| crystal | symmetry | system | method | result | experiment |
|---|---|---|---|---|---|
| S5 Se1 Sn3 | P31m | (0001) biaxial strain, ε = -1.5% | rVV10 | volume 24 Å3/atom | - |
| ordered HfTe0.5Se1.5 | Cm | - | r2SCAN+D3(BJ) | volume 27 Å3/atom | - |
| Co2 Si1 | P6_3/mmc | - | DFT (LDA) | volume 10 Å3/atom | Co2 Si1 (Pnma): volume = 10.89 Å³/atom (diffraction) |
| HfCu4Au | F-43m | on the lattice of HfNi4Au | DFT-r2SCAN | DOS within ~0.2 eV of EF 0.492 states/eV per atom; unscreened plasma energy averaged over polarisation directions 4.578 eV; directionally averaged resistivity–mean free path product 10.45 10⁻¹⁶ Ω m² | - |
| B1 S1 | Fm-3m | - | DFT (LDA) | formation enthalpy 0.6 eV atom⁻¹ | - |
| Si2 Ta2 V1 | P4/mbm | - | DFT-PBEsol | lowest optical phonon frequency at Γ (imaginary shown as negative) 81.03 cm-1; ab-plane electron-phonon resistivity at room temperature 43.17 uOhm cm; ρph(300 K) along c 89.18 uOhm cm; e-ph coupling constant 0.538; mean free path of electrons at room temperature 3.036 nm | - |
| Al4 Cu1 Pt1 Sc2 | Amm2 | - | DFT-r2SCAN | a-axis length 6.663 Å; b-axis length 4.142 Å; unit-cell edge length c 9.718 Å; density 5.653 g/cc; average nearest-neighbor distance 2.554 Å | - |
| Mo1 Zr4 | C2/m | - | r2SCAN+SOC | calculated electronic band gap 0.0 eV | - |
| PtGaAgZn | P4mm | - | HSE03+SOC | DOS within ~0.2 eV of EF 0.301 states/eV per atom | - |
| Al2 As1 Ga1 P2 | P3m1 | (0001) biaxial strain, ε∥ = +2.25%, ε⊥ = 0 | PBEsol+SOC | calculated Eg^dir 1.208 eV | - |
| SnGe3C2 | P3m1 | +1.6% biaxial strain in the (0001) plane, other dimensions held | PET-OMAD-S (machine-learned potential) | lowest optical phonon frequency at Γ (imaginary shown as negative) 77.47 cm-1 | - |
| RbTaF6 | Fm-3m | +3% uniaxial strain along [111] | evGW0@r2SCAN | calculated Eg^dir 11.97 eV | - |